compound, space group, case, observed, theory, remark, result
trigonal Cu2CdSnO4, P-3m1, +1.5% biaxial strain in the (0001) plane, -, PW91, -, density of states N(E) averaged over approximately EF ± 0.2 eV 0.583 states/eV per atom; maximum site-projected spin moment 0.000 μ_B
rhombohedral GaYO3, R-3c, -, -, GGA-PBE, -, conduction-band effective mass 0.50 m₀
trigonal Sn5SiGe6, P31m, +3% shear strain between [1-100] and [11-20], -, GGA-PBE, -, strain energy per atom 2.643 meV per atom; shear stress 0.942 GPa
PdCd3, Pm-3m, -3% uniaxial strain along [001], -, PET-OMAD-S (machine-learned potential), -, "strain energy per atom 1.121 meV per atom; uniaxial stress (+ tensile, − compressive) -0.679 GPa"
tetragonal Nb2TaCN2, I4mm, -, -, SevenNet-l3i5 (machine-learned potential), -, bulk modulus B0 277 GPa
monoclinic MnCdCu4Si2Se8, Pm, -, -, GGA-PBE, -, computed band gap 0.56 eV
rhombohedral ScIn2GaO6, R3, -, -, HSE, -, computed lowest direct bandgap 4.401 eV
tetragonal ZnCu2SnO4, P4mm, -, -, rev-vdW-DF2, -, unit-cell edge length a 3.856 Å; c lattice constant 7.492 Å; crystallographic density Dx 5.592 g/cc; mean distance to the closest neighbouring atom 2.000 Å
monoclinic ZrGeO4, P21, -, -, DFT-LDA, doubtful, hole effective mass (harmonic mean over directions) 3.342 m₀
monoclinic K3GdAs2S8, C2/c, -, -, PBE+U, -, formation energy per atom -1.19 eV/atom
Na2TaNbO6, P4/mmm, -, -, GW (G₀W₀@PBE), -, computed band gap 2.81 eV
PbS, -, 2D slab, -, PET-OMat-S (machine-learned potential), -, average in-plane Young's modulus Y2D 48.58 N/m
rhombohedral AgMn4O8, R-3m, -, -, GGA-PBEsol, -, formation energy per atom -1.53 eV/atom
monoclinic ordered GaP0.5As0.5, Cm, -, "GaP0.5As0.5 (alloy, F-43m): smallest direct gap = 2.04 eV (polycrystal, 1e+17 carriers per cm³, 300 K, electroreflectance)", GGA-PBEsol, -, computed lowest direct bandgap 1.049 eV
α-MoSi2, -, -, "Debye temperature = 759 K (single crystal, from elastic constants, from pulse-echo elastic constants at room temperature)", WC, -, transverse sound velocity vt of the polycrystalline aggregate 5.453 km/s; θD^el 750.5 K
hexagonal La3Ni8Sn4, P63mc, -, -, GGA-PBE, -, formation energy per atom -0.45 eV/atom
tetragonal Pb2ZrSnO6, I4mm, -, -, vdW-DF-cx, doubtful, hole effective mass (harmonic mean over directions) 0.970 m₀
hexagonal CdIn, P-6m2, -, -, rev-vdW-DF2, -, formation energy per atom 0.05 eV/atom
orthorhombic ordered SnZr0.5Ti0.5O3, Pmm2, -, -, DFT-LDA, doubtful, hole effective mass (harmonic mean over directions) 0.472 m₀
Cd3Bi2, Pn-3m, -, -, GGA-PBEsol, doubtful, density of states N(E) averaged over approximately EF ± 0.2 eV 0.403 states/eV per atom
orthorhombic LiCuB2C2, Imm2, -, -, PET-OMAD-S (machine-learned potential), -, lowest q = 0 optical phonon frequency ν_opt (minus sign if imaginary) 75.53 cm⁻¹
orthorhombic ordered Hf0.5Zr0.5SiO4, C222, -, -, MACE-MPA-0 (machine-learned potential), -, V/N 11.6 Å^3/atom
monoclinic BiNiO2F2, C2/c, -, -, PBE+U, -, maximum site-projected spin moment 1.870 μ_B
tetragonal KSb2NbO6, P4mm, -, -, SevenNet-0+D3(BJ) (machine-learned potential), -, lowest q = 0 optical phonon frequency ν_opt (minus sign if imaginary) -149.2 cm⁻¹
Y3Mn2Si3, Cmcm, -, -, GGA-PBE, -, magnetic moment 0.00 Bohr magnetons per atom
tetragonal NaMgSb, P4/nmm, -, -, PET-MAD-S 1.6 (machine-learned potential), -, shear modulus (VRH average) 22.85 GPa; Young's modulus E in the Hill approximation 54.30 GPa; elastic constant C11 65.67 GPa; elastic constant C12 2.94 GPa; elastic constant C13 15.53 GPa; elastic constant C33 62.31 GPa
cubic Mo, Fm-3m, -, -, DFT-LDA, -, density of states N(E) averaged over approximately EF ± 0.2 eV 1.202 states/eV per atom; mean Fermi velocity ⟨vF⟩ 5.730 10⁵ m/s
monoclinic CdSr3F8, C2/m, -, -, GGA-PBEsol, -, crystallographic density Dx 4.790 g/cc; mean distance to the closest neighbouring atom 2.412 Å; unit-cell edge length a 13.29 Å; b-axis lattice constant 4.020 Å; c lattice constant 6.947 Å; β (conventional cell) 99.86 deg
orthorhombic MgCrO4, Cmcm, "+2% uniaxial strain along [001], other dimensions held", -, PET-OMAD-S (machine-learned potential), -, "strain energy per atom 1.415 meV per atom; uniaxial stress (+ tensile, − compressive) 1.812 GPa"
HfZr2GeO8, I-4, +1% biaxial strain in the (001) plane, -, HSE06@PBE, -, computed band gap 6.14 eV
monoclinic GeSi2O6, C2, "+2% biaxial strain in the (001) plane, other dimensions held", -, rigid-ion Morse (force field), -, strain energy per atom 2.474 meV per atom; average in-plane stress (tensile positive) 1.378 GPa
double perovskite Cs2InBiBr6, Fm-3m, -, -, r²SCAN, -, Hill-averaged Poisson ratio 0.309; aggregate compressional wave velocity VP 2.444 km/s; transverse sound velocity vt of the polycrystalline aggregate 1.286 km/s; θD^el 124.0 K